DFT results

We ran DFT (PBEsol) on YLaCd in #63 (remark: without LO-TO splitting) and found that its maximum zone-center phonon frequency (no LO-TO splitting) is 138 cm^-1. We ran DFT (LDA) on CrF6 (chromium hexafluoride) in #148 and found that its minimum optical phonon frequency ω_min at the Γ point (imaginary modes negative) is 105.5 cm^-1. We ran DFT (r2SCAN) on AuScBaTe3 in #11 and found that its volume is 31.4 Å^3/atom. When Ti2HfN2 in #71 is calculated with PET-MAD-S 1.6 (machine-learned potential), the minimum optical phonon frequency ω_min at the Γ point (imaginary modes negative) is 163.3 cm^-1. We ran PET-OMAD-S (machine-learned potential) on Cu2AgRu3 in #123 and found that its minimum optical phonon frequency ω_min at the Γ point (imaginary modes negative) is 70.36 cm^-1. We ran DFT (LDA) on Cu3Sn in P63/mmc (+1% biaxial strain in the (0001) plane) and found that its volume is 13.6 Å^3/atom. Measurements on unstrained Cu3Sn (Cmcm) find a volume of 14.28 Å³/atom (293 K, diffraction). We ran DFT (r2SCAN) on Li3Tl2Br5 in C2/m (-0.5% biaxial strain in the (001) plane) and found that its volume is 27.7 Å^3/atom. We ran hybrid DFT (HSE06) on AlLa3S6 in #156 and found that its enthalpy of formation is -1.83 eV atom⁻¹. When Na2K3RbAs2 in #156 (-3% uniaxial strain along [11-20], other dimensions held) is calculated with DFT (PBEsol), the strain energy Es is 3.314 meV/atom and the axial stress under uniaxial loading (tensile positive) is -1.126 GPa. When LaYO3 (lanthanum yttrium oxide) in #11 is calculated with MACE-MPA-0 (machine-learned potential), the volume is 19.0 Å^3/atom. We ran SevenNet-0 (machine-learned potential) on L12 TiIr3 in Pm-3m (+2% biaxial strain in the (001) plane, other dimensions held) and found that its strain energy Es is 20.26 meV/atom and its avg. in-plane stress (+ = tension) is 10.68 GPa. We ran MACE-MPA-0+D3(BJ) (machine-learned potential) on TlAgS2 in #115 and found that its minimum optical phonon frequency ω_min at the Γ point (imaginary modes negative) is 34.74 cm^-1.